First-principles data

* Cu-Zn compound CuZn [Pm-3m], using the AuZn cell parameters: DFT (PBEsol) bulk modulus B 35 GPa; vs measured: unstrained CuZn (Pm-3m): bulk modulus = 116.2 GPa (298 K, adiabatic)
* Ge3C [P-4m2]: DFT (PBEsol) bulk modulus B 102 GPa
* rock-salt SrSe [Fm-3m]: DFT (PBE) bulk modulus B 41 GPa; vs measured: bulk modulus = 45 GPa
* Cs4ClF3 [Pm-3m]: PET-OMAD-S (machine-learned potential) bulk modulus B 22 GPa
* Li2CaGeO4 [I-42m], +3% isotropic strain within the (001) plane: DFT (PBEsol) bulk modulus B 81 GPa
* defect chalcopyrite ZnGa2S4 [I-4]: DFT (PBEsol) bulk modulus B 48 GPa
* W-Nb compound W5Nb3 [R32]: DFT (PBEsol) bulk modulus B 261 GPa
* Ag-Cu-Al compound AgCuAl2 [R3m]: DFT (PBEsol) bulk modulus B 110 GPa
* LaVBN [P4/nmm]: r2SCAN meta-GGA (remark: doubtful) bulk modulus B 144 GPa
* cooperite (PtS), +0.5% uniaxial strain parallel to [001]: DFT (PBEsol) bulk modulus B 149 GPa
* Cs-Au compound CsAu [Pm-3m], +2.4% isotropic strain within the (110) plane: DFT (PBEsol) bulk modulus B 13 GPa
* ordered Sc0.5Ga0.5N [R-3m]: DFT-LDA bulk modulus B 245 GPa
* Ti-Ru-Ni-Al compound TiRuNiAl [P4mm]: DFT (PBEsol) bulk modulus B 200 GPa
* ordered Nb0.5Ta0.5Mo [Fm-3m]: PET-MAD-S 1.6 (machine-learned potential) bulk modulus B 160 GPa
* Ti-Ta-Al compound TiTaAl2 [P4/mmm]: PET-OMAD-S (machine-learned potential) bulk modulus B 130 GPa
* Hf4CN3 [Pm-3m]: PET-OMAD-S (machine-learned potential) bulk modulus B 260 GPa
* Ni-Ag-Rh compound NiAgRh2 [I4/mmm]: PET-OMat-S (machine-learned potential) bulk modulus B 173 GPa
* L12 PdAu3: DFT (PBEsol) bulk modulus B 182 GPa
* KICl2 [R-3m]: DFT (PBEsol) bulk modulus B 11 GPa
* strontium gallium tin hydride SrGaSnH [P3m1]: DFT (PBEsol) bulk modulus B 44 GPa
* Al-Ga compound AlGa2 [Fm-3m]: WC bulk modulus B 60 GPa
* Ba3SrO4 [Pm-3m]: DFT (PBEsol) bulk modulus B 81 GPa
* rock-salt MgS [Fm-3m]: DFT (PBEsol) bulk modulus B 78 GPa; vs measured: bulk modulus = 78.9 GPa (powder, high-pressure equation of state)
* SrGaGeH [P3m1], +0.5% isotropic strain within the (0001) plane: DFT (PBEsol) bulk modulus B 51 GPa
* CuInTe2 [I-42d]: PET-OMAD-S (machine-learned potential) bulk modulus B 48 GPa; vs measured: bulk modulus = 36 GPa (chalcopyrite)
* NaCl-type YSe: PET-OMat-S (machine-learned potential) bulk modulus B 75 GPa; vs measured: bulk modulus = 82 GPa
* copper silver iodide Cu3AgI4 [P-43m]: PET-OMAD-S (machine-learned potential) bulk modulus B 44 GPa
* NaCl-type KBr, under 6 GPa: PET-OMAD-S (machine-learned potential) bulk modulus B 43 GPa; vs measured: KBr (Fm-3m) at ambient pressure: bulk modulus = 14.9 GPa (300 K)
* hexagonal close-packed Ru: DFT (PBEsol) bulk modulus B 350 GPa; vs measured: bulk modulus = 320.8 GPa (300 K)
* TiCuAl2 [R3m]: PET-OMAD-S (machine-learned potential) bulk modulus B 101 GPa
* beryllium zinc sulfide BeZnS2 [P-4m2]: PET-OMAD-S (machine-learned potential) bulk modulus B 84 GPa
* Sn3Se2Te [P-3m1]: PET-OMAD-S (machine-learned potential) bulk modulus B 46 GPa